DFT results

Within r2SCAN+rVV10, PtHf₆C₄ [Cmcm, no. 63] is found to have a G-modulus of 138 GPa and a Young's modulus of 341 GPa.
Ti3SnN [Cmcm] was studied in r²SCAN, where its G-modulus equals 70 GPa and its Young's modulus equals 182 GPa.
Within GGA-PBEsol, Sr7In3N2 [Cmmm] is found to have a G-modulus of 23 GPa and a Young's modulus of 58 GPa.
Within r2SCAN+rVV10, SnSr₄N₄ [P1̄, no. 2] is found to have a G-modulus of 34 GPa and a Young's modulus of 88 GPa.
BaLi₄P₂ [R3̄m, no. 166] was studied in r²SCAN, where its G-modulus equals 33 GPa and its Young's modulus equals 78 GPa.
Within r²SCAN, Rh₆Ho₂B [Fm3̄m, no. 225] is found to have a G-modulus of 89 GPa and a Young's modulus of 233 GPa.
CrB-type RuTh was studied in r²SCAN, where its G-modulus equals 32 GPa and its Young's modulus equals 89 GPa.
BaRb₂O₂ [P2₁/c, no. 14] was studied in r²SCAN, where its G-modulus equals 9 GPa and its Young's modulus equals 25 GPa.
Within r2SCAN+rVV10, Ga₂Se₅ [C2/m, no. 12] is found to have a G-modulus of 16 GPa and a Young's modulus of 39 GPa.
Zr3GaN [Cmcm] was studied in r²SCAN, where its G-modulus equals 97 GPa and its Young's modulus equals 241 GPa.
Ti₂Sc₂O₇ [Fd3̄m, no. 227] was studied in r2SCAN+rVV10, where its G-modulus equals 109 GPa and its Young's modulus equals 280 GPa.
Ca4RuN4 [P-1] was studied in r²SCAN, where its G-modulus equals 51 GPa and its Young's modulus equals 130 GPa.
Within r²SCAN, CuAu-ordered InGaSb2 [P-4m2] is found to have a G-modulus of 27 GPa and a Young's modulus of 69 GPa.
Cu2ZnSiTeS3 [Cm] was studied in r²SCAN, where its G-modulus equals 34 GPa and its Young's modulus equals 90 GPa.
Within r²SCAN, Ti₃AgSe₆ [R3̄, no. 148] is found to have a G-modulus of 24 GPa and a Young's modulus of 62 GPa.
Within r²SCAN, HfGd₂O₅ [Cmcm, no. 63] is found to have a G-modulus of 45 GPa and a Young's modulus of 122 GPa.
HfCl [R3̄m, no. 166] was studied in r2SCAN+D4, where its G-modulus equals 17 GPa and its Young's modulus equals 45 GPa.
Within r2SCAN+rVV10, CaCd3Se4 [P-43m] is found to have a G-modulus of 9 GPa and a Young's modulus of 26 GPa.
Within r2SCAN+rVV10, grossular (Al₂Ca₃Si₃O₁₂) is found to have a G-modulus of 110 GPa and a Young's modulus of 274 GPa. When it is measured, the shear modulus is 107 GPa (cubic garnet, single crystal, resonant ultrasound spectroscopy).
ordered InSe₀.₇₅S₀.₂₅ [R3m, no. 160] was studied in r2SCAN+rVV10, where its G-modulus equals 16 GPa and its Young's modulus equals 40 GPa.
Within GGA-PBEsol, AuPd₂Ti₂ [Cmcm, no. 63] is found to have a G-modulus of 59 GPa and a Young's modulus of 160 GPa.
CuPd₅Ba₁₂ [C2/m, no. 12] was studied in r2SCAN+rVV10, where its G-modulus equals 6 GPa and its Young's modulus equals 15 GPa.
Within r²SCAN, Pb₂Mg₃Li [Pn3̄m, no. 224] is found to have a G-modulus of 17 GPa and a Young's modulus of 44 GPa.
Within r2SCAN+rVV10, In₄NiMg [Cmcm, no. 63] is found to have a G-modulus of 23 GPa and a Young's modulus of 62 GPa.